formula	space group	system	method	result	experiment
FeSi-type osmium monosilicide	-	-	PBEsol	lattice constant a 4.743 angstrom; calculated density 13.59 g/cc; nearest-neighbor distance averaged over all atoms 2.381 angstrom	a = 4.729 Å (cubic), density 13.71 g/cm³ (FeSi type)
TiTa2Si6	C222	-	PBEsol	lattice constant a 4.728 angstrom; lattice parameter b 8.219 angstrom; c lattice constant 6.553 angstrom; calculated density 7.541 g/cc; nearest-neighbor distance averaged over all atoms 2.554 angstrom; shortest Ta–X distance (X in the first shell) 2.603 angstrom	-
ordered Mg3Sb1.5As0.5	R-3m	at a pressure of 3 GPa	r²SCAN	lattice constant a 8.874 angstrom; c lattice constant 11.38 angstrom; calculated density 3.761 g/cc; nearest-neighbor distance averaged over all atoms 2.680 angstrom; shortest As–X distance (X in the first shell) 2.637 angstrom; d_max from As to its first coordination shell 2.637 angstrom	-
NiCu3Al3	Cm	-0.75% [010] uniaxial strain	PBEsol	lattice constant a 8.736 angstrom; lattice parameter b 3.075 angstrom; c lattice constant 6.463 angstrom; calculated density 6.330 g/cc; nearest-neighbor distance averaged over all atoms 2.479 angstrom; shortest Ni–X distance (X in the first shell) 2.461 angstrom	-
ScCu3Se3	R-3	at a pressure of 15 GPa	r²SCAN	lattice constant a 6.474 angstrom; c lattice constant 18.42 angstrom; calculated density 7.039 g/cc; nearest-neighbor distance averaged over all atoms 2.384 angstrom; shortest Se–X distance (X in the first shell) 2.342 angstrom; d_max from Se to its first coordination shell 2.632 angstrom	ScCu3Se3 (trigonal, Cu2Gd2/3Se2 type) at ambient pressure: density 6.34 g/cm³ (X-ray)
YBa2NbO6	P4/mmm	-	PBEsol	lattice constant a 4.222 angstrom; c lattice constant 8.412 angstrom; calculated density 6.117 g/cc; nearest-neighbor distance averaged over all atoms 2.207 angstrom	YBa2NbO6 (Fm-3m): density 6.11 g/cm³
cesium lithium yttrium chloride	Fm-3m	at a pressure of 4 GPa	PBEsol	lattice constant a 9.949 angstrom; calculated density 3.874 g/cc; nearest-neighbor distance averaged over all atoms 2.652 angstrom; mean bond length between the Y site and its 6 nearest neighbours 2.556 angstrom	Cs2LiYCl6 (Fm-3m) at ambient pressure: density 3.31 g/cm³; Cs2LiYCl6 (elpasolite (cubic K2NaAlF6 type), Fm-3m) at ambient pressure: a = 10.479 Å (powder X-ray diffraction)
Fe4Co2PtNi	C2/m	-1% (001) biaxial strain	PBE	lattice constant a 8.835 angstrom; lattice parameter b 5.083 angstrom; c lattice constant 4.473 angstrom; calculated density 10.38 g/cc; nearest-neighbor distance averaged over all atoms 2.519 angstrom; shortest Co–X distance (X in the first shell) 2.519 angstrom	-
Ag5NiSn2	Pmm2	-	LDA	lattice constant a 4.588 angstrom; lattice parameter b 5.680 angstrom; c lattice constant 5.103 angstrom; calculated density 10.43 g/cc; nearest-neighbor distance averaged over all atoms 2.767 angstrom	-
rutile-type iridium dioxide	-	-2% (110) biaxial strain	r²SCAN	lattice constant a 4.489 angstrom; c lattice constant 3.115 angstrom; calculated density 11.87 g/cc; nearest-neighbor distance averaged over all atoms 1.948 angstrom; shortest Ir–X distance (X in the first shell) 1.923 angstrom; d_max from Ir to its first coordination shell 1.995 angstrom	unstrained IrO2 (rutile, P42/mnm): a = 4.499, c = 3.146 Å; unstrained IrO2 (tetragonal, P42/mnm): density 11.66 g/cm³
PdTa2S5Se	-	2D slab, uniaxial strain εxx = +2%, x ∥ shortest lattice vector	PBEsol	lattice constant a 3.313 angstrom; lattice parameter b 18.08 angstrom; nearest-neighbor distance averaged over all atoms 2.406 angstrom; out-of-plane distance between the outermost atoms 3.579 angstrom; shortest Pd–X distance (X in the first shell) 2.316 angstrom; d_max from Pd to its first coordination shell 2.439 angstrom	-
Cu2TlSe2	I4/mmm	-	PBEsol	lattice constant a 3.782 angstrom; c lattice constant 14.13 angstrom; calculated density 8.045 g/cc; nearest-neighbor distance averaged over all atoms 2.618 angstrom; shortest Tl–X distance (X in the first shell) 3.334 angstrom; d_max from Tl to its first coordination shell 3.334 angstrom	a = 3.857, c = 14.041 Å (300 K, powder X-ray diffraction)
WIrO4	Cmmm	-	LDA	lattice constant a 6.483 angstrom; lattice parameter b 6.626 angstrom; c lattice constant 2.996 angstrom; calculated density 11.36 g/cc; nearest-neighbor distance averaged over all atoms 1.953 angstrom; shortest Ir–X distance (X in the first shell) 1.986 angstrom	-
quartz (silicon dioxide)	P3_221	-1.2% (0001) biaxial strain	PBEsol	lattice constant a 4.899 angstrom; c lattice constant 5.464 angstrom; calculated density 2.635 g/cc; nearest-neighbor distance averaged over all atoms 1.620 angstrom; shortest Si–X distance (X in the first shell) 1.620 angstrom; d_max from Si to its first coordination shell 1.625 angstrom	unstrained SiO2 (alpha-quartz, P3121): a = 4.92, c = 5.403 Å (powder XRD); unstrained SiO2 (α-quartz (low quartz), P3121): density 2.65 g/cm³
Ti2CN	Pmm2	+0.8% [010] uniaxial strain	r²SCAN	lattice constant a 2.678 angstrom; lattice parameter b 2.998 angstrom; c lattice constant 5.136 angstrom; calculated density 4.903 g/cc; nearest-neighbor distance averaged over all atoms 2.175 angstrom; shortest C–X distance (X in the first shell) 2.169 angstrom	-
NaBa4V3O12	Im-3m	-	PBE+U	lattice constant a 8.111 angstrom	-